compound	symmetry	system	measured	theory	remark	result
Ge2STe	Cm	(010) surface, 4.0 Å film	-	LDA	doubtful: it includes the strain energy of another functional's geometry	specific surface energy 0.36 J m⁻²
Ru4Co2CuNiAl4	C2/m	-	-	LAK	-	calculated band-gap energy 0.00 eV
ScInO3	R-3	(0001) facet, 19.2 Å thick film	-	LDA	-	E_vac − E_CBM 3.55 eV
TaNbC	P3m1	vanadium dopant on a Nb site, 25% V-doped	-	PBEsol	-	lattice parameter a 3.076 Å; length of lattice vector c 4.893 Å; average distance from the dopant site to its 3 nearest neighbors 2.076 Å; relative variation of the volume per atom -2.578 %
RuPdZnPb	P4mm	(110) facet, 4.6 Å thick film	-	PBEsol	-	work function Φ 4.25 eV
NiRu	P4/mmm	(101) facet, 12.7 Å thick film	-	PBE	-	average nearest-neighbor distance 2.534 Å; film thickness measured between the outermost atomic centers 10.54 Å; shortest interatomic distance d_min 2.479 Å
Bi3SbSeSTe4	-	sheet	-	LAK	doubtful	E_vac − E_CBM 4.00 eV
GeSn3Si2N8	Pm	-	-	PBE	-	heat of formation -0.18 eV/atom
β-MoTe2	-	two-dimensional crystal, 2-layer-thick film	MoTe2 (1T' (monoclinic), P21/m): work function = 4.5 eV (film, UPS)	PBE	-	work function Φ 4.47 eV
HfCoNiSi2	I-4m2	(100) facet, 7.5 Å thick film	-	PBEsol	-	work function Φ 4.52 eV
HfTiC2	P4/mmm	(110) facet, 6.7 Å thick film	-	rev-vdW-DF2	-	calculated band-gap energy 0.00 eV
GeSb2Se2Te2	R3m	As(Se) center (3-fold site), 12.5% As-doped	-	rVV10	-	calculated gap between the highest occupied and lowest unoccupied levels 0.000 eV
GaAl2AsSb2	P3m1	-	-	HSE06@PBE	-	calculated band-gap energy 0.75 eV
Pb2TeSe	Cm	-	-	PET-OMAD-S (machine-learned potential)	-	mean atomic volume 31.3 Å^3/atom
Zr5C3Si2	C2/m	As(Si) center, 1 in every 6 substituted	-	LDA	-	D(E) averaged from about 0.4 eV below to about 0.4 eV above EF 0.335 states/eV per atom
Ni2Ag3	C2/m	(100) facet, 3.8 Å thick film	-	PET-OMat-S (machine-learned potential)	-	specific surface energy 1.19 J m⁻²
Sb2STe2	R3m	Br(S) center, 1 in every 7 substituted	-	PET-OMat-S+D3(BJ) (machine-learned potential)	-	substitutional energy -0.59 eV
NiPt	P-6m2	(11-20) surface, 9.4 Å film	-	PET-OMat-S (machine-learned potential)	-	specific surface energy 2.17 J m⁻²
MnO	R-3m	neutral O vacancy, 28-atom cell	undoped MnO (manganosite, Fm-3m): band gap = 3.6 eV	r2SCAN+rVV10	-	calculated largest gap near EF 1.315 eV; calculated gap between the highest occupied and lowest unoccupied levels 1.315 eV
Hf2N2S	P6_3/mmc	-	-	PBEsol	-	elastic tensor component C13 107.9 GPa; elastic tensor component C33 284.8 GPa; elastic tensor component C44 87.30 GPa; ν_VRH 0.309; vL (polycrystal) 5.397 km/s; speed of sound (shear waves, polycrystal) 2.835 km/s
HfZrO4	I4_1/a	-	-	PBEsol	-	lattice parameter a 5.048 Å; length of lattice vector c 10.31 Å; density ρ 8.439 g/cm3; average nearest-neighbor distance 2.060 Å; average bond length from Zr to its 4 closest atoms 2.078 Å
MgO	-	(001) facet, 6.3 Å thick film	MgO (Fm-3m): electron affinity = 1 eV	r²SCAN	-	E_vac − E_CBM 1.30 eV
In4Sb3P	P-43m	-	-	PBEsol	doubtful	highest zone-center phonon frequency of the computed cell 269.3 cm-1
L12 AgAu3	Pm-3m	-	-	PET-OMat-S (machine-learned potential)	-	mean atomic volume 17.9 Å^3/atom